PBE gives A15 V$_3$Si (Pm$\bar{3}$n) (at p = 6 GPa) an electronic density of states near the Fermi level (within about 0.2 eV) of 1.497 states/eV per atom.
PBEsol predicts that bcc Ba (ε_[111] = +2.4%, uniaxial) has an ab-plane electron-phonon resistivity at 300 K of 31.42 μΩ cm, a phonon-induced electrical resistivity in the c direction at 300 K of 29.93 μΩ cm, an EPC constant λ of 0.266 and an electron mean free path (EMFP) at 300 K of 9.692 nm. As measured, unstrained Ba (Im-3m) has a resistivity of 34.3 μΩ cm (300 K). As measured, unstrained Ba (bcc, Im-3m) has a resistivity of 36 μΩ cm (273 K).
EAM (force field) gives Ti$_2$Ag (I4/mmm) (-1.5% equibiaxial strain in (001)) an E$_{strain}$ of 2.442 meV per atom and a mean in-plane stress σ$_∥$ (positive = tensile) of -1.543 GPa.
GW (G0W0 from PBE) gives ZnSe (ε_[001] = +1%, uniaxial) a calculated E$_g$ of 2.33 eV. Measurements on unstrained ZnSe (F-43m) find a band gap of 2.71 eV (298 K).
PBEsol gives YBi$_2$O$_4$F (P4/mmm) a mean atomic volume of 15.2 Å^3/atom.
LDA gives nickeline (NiAs) (P63/mmc) a lowest optical phonon frequency at Γ (imaginary shown as negative) of 121.6 cm⁻¹.
PBEsol predicts that Ti2Cd (I4/mmm) (+0.8% biaxial strain in the (001) plane) (remark: without LO-TO splitting) has a maximum zone-center phonon frequency (no LO-TO splitting) of 273 cm⁻¹.
GLLB-SC predicts that C (Fd$\bar{3}$m) (+1.6% [001] uniaxial strain, lateral dimensions fixed) has a m$_e$* of 0.39 mₑ. Experiment gives unstrained C (diamond, Fd-3m) an electron mass of 0.386 m_e (single crystal, conductivity, time-resolved cyclotron resonance).
PBEsol predicts that GaP has a lattice parameter a of 5.439 Å, a density ρ of 4.157 g/cm^3, an average nearest-neighbor distance of 2.355 Å, a distance from gallium to the closest atom in its first coordination shell of 2.355 Å and a longest Ga–neighbour distance in the first coordination sphere of 2.355 Å. In the lab, it shows a = 5.46 Å and a density of 4130 kg/m³, or 4.13 g/cm³ (cubic -43m).
PBEsol predicts that L12 ScAl$_3$ has a bulk modulus B$_0$ of 92 GPa. In experiments on it, the bulk modulus is 91.5 GPa (L12 ordered cubic, 298 K).
PET-OMat-S (machine-learned potential) predicts that ScYAl$_2$N$_4$ (R3m) has an elastic tensor component C$_{44}$ of 125.4 GPa, a Poisson's ratio from the Hill-averaged bulk and shear moduli of 0.237, a polycrystalline longitudinal elastic wave velocity v$_l$ of 8.767 km s⁻¹, a v$_t$ (polycrystal) of 5.150 km s⁻¹ and a Debye temperature Θ$_D$ from the average sound velocity of 769.9 K.
AM05 gives InPS4 (I-4) a mean atomic volume of 25.2 Å^3/atom. In experiments on InPS4 (I-4), the volume is 23.87 Å³/atom (diffraction).
r2SCAN+SOC predicts that α-Sn (+1.6% equibiaxial strain in (110)) has an electronic density of states near the Fermi level (within about 0.2 eV) of 0.051 states/eV per atom.
PET-OMAD-S (machine-learned potential) gives MoHfC2 (P-3m1) a G$_{VRH}$ of 151.5 GPa, a Young's modulus (Voigt–Reuss–Hill average) of 381.6 GPa, an elastic tensor component C$_{11}$ of 436.0 GPa, an elastic tensor component C$_{12}$ of 114.9 GPa, an elastic tensor component C$_{13}$ of 193.4 GPa and an elastic tensor component C$_{33}$ of 547.9 GPa.
PBEsol predicts that Ag$_2$In (R$\bar{3}$m) has a mean atomic volume of 18.7 Å^3/atom.
r2SCAN predicts that hexagonal TiB$_2$ has a mean atomic volume of 8.5 Å^3/atom. In experiments on it, the volume is 8.55 Å³/atom (diffraction).